Computed values

At the rVV10 level, VS3 (P-1) (applied [100]–[010] shear of +3%) shows an electronic density of states near the Fermi level (within about 0.4 eV) of 0.299 states/eV per atom, a maximum site-projected spin moment of 0.926 Bohr magnetons, an E_strained − E_unstrained of 1.479 meV/atom and a τ_shear of 0.855 GPa.
At the HSE06 hybrid DFT level, AuAlSe2 (I-42d) (remark: doubtful: it includes the strain energy of another functional's geometry) shows a formation energy of -0.6 eV/atom.
At the rev-vdW-DF2 level, tetradymite-type Bi2Se2Te (uniaxial strain ε = +1.2% along [0001]) shows a cell volume per atom of 31 Å3/atom. Measurements on unstrained Bi2Se2Te (R-3m) find a volume of 29.43 Å³/atom (diffraction).
At the LDA (VWN) level, VMoP2 (P63/mmc) shows a calculated energy band gap of 0.0 eV.